BaPbTi2O6 in Amm2, on the lattice of BaPbSn2O6
functional: PBEsol
calculated electronic band gap: 2.51 eV

GeBi4Te7 in P-3m1, #164, -1% [0001] uniaxial strain
functional: HSE06
calculated electronic band gap: 0.67 eV
measured: unstrained GeBi4Te7 (P-3m1): band gap = 0.21 eV (electrical resistivity)

Ca3PSb in Pmm2, #25, (010) biaxial strain, ε = -0.75%
functional: HSE06@PBE
calculated electronic band gap: 0.92 eV

Ca2CoAl3O8 in P21, #4
functional: PBE+U
a-axis lattice constant: 5.159 Å
b-axis lattice constant: 8.803 Å
lattice parameter c: 8.311 Å
cell angle beta (conventional cell): 95.50 °

Li2SrSnS4 in I-42m, #121, +2.4% [100] uniaxial strain
functional: PBEsol
lattice parameter c: 7.752 Å
crystal density: 3.312 g/cc
average nearest-neighbor distance: 2.500 Å
smallest first-neighbour distance of lithium: 2.448 Å
largest Li–ligand distance in the first coordination shell: 2.499 Å
average lateral strain: -0.707 %
measured: unstrained Li2SrSnS4 (tetragonal, I-42m): density = 3.296 g/cm³ (calculated from X-ray cell); unstrained Li2SrSnS4 (I-42m): a = 6.659, c = 7.918 Å (296 K, diffraction)

ZnSn3O4 in Pmm2, #25
functional: PBE+D3
formation energy per atom: -1.15 eV/atom

W3S5Se in Cm, #8, (001) biaxial strain, ε = +3%
functional: r2SCAN+D3(BJ)-ATM
remark: without LO-TO splitting
highest-frequency Γ mode without LO–TO splitting: 417 1/cm

Ga3As3H2, 2D form
functional: PBEsol
thickness excluding van der Waals radii: 10.46 Å
a-axis lattice constant: 4.009 Å
mean first-shell distance ⟨R⟩ for the As site: 2.152 Å